Calculated properties

cubic iridium oxide in #205
functional: MS-PBEl
mean atomic volume: 10 Å3/atom
observed: IrO2 (P42/mnm): volume 10.68 Å³/atom (diffraction)

rhombohedral NiH₃ in #167
functional: r²SCAN
mean atomic volume: 6 Å3/atom

trigonal In₂Al₂NAs₃ in #156
functional: GAM
mean atomic volume: 24 Å3/atom

tetragonal V₂Cr₃ in #139, ε_biax = -1% in the (001) plane
functional: r2SCAN-L
mean atomic volume: 12 Å3/atom

W3Mo2 in Fmmm, +1.5% uniaxial strain along [001]
functional: SevenNet-l3i5 (machine-learned potential)
mean atomic volume: 16 Å3/atom

monoclinic Hg₃Cu₇ in #12
functional: PET-MAD-S 1.6 (machine-learned potential)
mean atomic volume: 14 Å3/atom

trigonal PtSSe in #156
functional: rev-vdW-DF2
mean atomic volume: 19 Å3/atom

cubic perovskite BaFeO₃, +1.2% uniaxial deformation along [111]
functional: r²SCAN
mean atomic volume: 12 Å3/atom
observed: unstrained BaFeO3 (R3m): volume 13.08 Å³/atom (293 K, diffraction)

Ti2CoGe2 in C2/m, at 15 GPa
functional: GGA-PBEsol
mean atomic volume: 13 Å3/atom

Ti5Fe4Rh in P4/mmm
functional: GGA-PBEsol
mean atomic volume: 13 Å3/atom

tetragonal Rb₂SnClBr₅ in #107
functional: HSE
mean atomic volume: 35 Å3/atom

laitakarite (Bi4Se3) in R-3m
functional: r2SCAN+D4+SOC
mean atomic volume: 31 Å3/atom
observed: volume 30.08 Å³/atom (diffraction)

CoPt12Pd3 in P4/mmm
functional: GGA-PBEsol
mean atomic volume: 15 Å3/atom

NbCo4Pt in F-43m, -1.5% biaxial strain in the (001) plane
functional: r²SCAN
remark: doubtful
mean atomic volume: 12 Å3/atom

orthorhombic ZnGaSnSb₃ in #44
functional: HISS
mean atomic volume: 30 Å3/atom

tetragonal Y₂MgAl in #123
functional: DFT-LDA
mean atomic volume: 24 Å3/atom

C2Cl4N3P in Cmcm
functional: r2SCAN+D3(BJ)
mean atomic volume: 19 Å3/atom

monoclinic C₂₈H₂₀N₂O₂S₂ in #14, under 1 GPa pressure
functional: r2SCAN+D3(BJ)
mean atomic volume: 9 Å3/atom
observed: C28H20N2O2S2 (P21/c) at ambient pressure: volume 10.08 Å³/atom (123 K, diffraction)

Ga4Al4Se7S in P3m1, +3% biaxial strain in the (0001) plane
functional: rVV10
mean atomic volume: 26 Å3/atom

ScHfP in P4/nmm
functional: GGA-PBEsol
mean atomic volume: 18 Å3/atom

monoclinic Ba₂LaNbO₆ in #12
functional: SevenNet-0+D3(BJ) (machine-learned potential)
mean atomic volume: 16 Å3/atom
observed: volume 16.10 Å³/atom (diffraction)

hexagonal Hf₃Zr₃FeSb₂ in #189
functional: r2SCAN+rVV10
mean atomic volume: 21 Å3/atom

hexagonal tantalum arsenide in #194
functional: PET-OMAD-S (machine-learned potential)
mean atomic volume: 21 Å3/atom

trigonal CdBi₂ in #164
functional: GGA-PBEsol
mean atomic volume: 30 Å3/atom

Lu2C2N4O in C2/c
functional: GGA-PBEsol
mean atomic volume: 11 Å3/atom

SnMoSe4 in C2/m
functional: r2SCAN+rVV10
mean atomic volume: 24 Å3/atom

trigonal BaSi2 in P-3m1
functional: r²SCAN
mean atomic volume: 25 Å3/atom
observed: volume 25.20 Å³/atom (diffraction)

tetragonal ZrPt₆Ag in #123, ε_biax = -1.2% in the (001) plane
functional: EAM (force field)
mean atomic volume: 16 Å3/atom

rhombohedral In₂Ga₄AlP₇ in #160, under 4.5 GPa pressure
functional: GGA-PBEsol
mean atomic volume: 21 Å3/atom

tetragonal TiMo₇ in #123
functional: EAM (force field)
mean atomic volume: 16 Å3/atom

hexagonal AgCoS₂ in #194
functional: MACE-MPA-0 (machine-learned potential)
mean atomic volume: 17 Å3/atom

Pb2ZrO2Se2 in I4/mmm
functional: SevenNet-0 (machine-learned potential)
mean atomic volume: 21 Å3/atom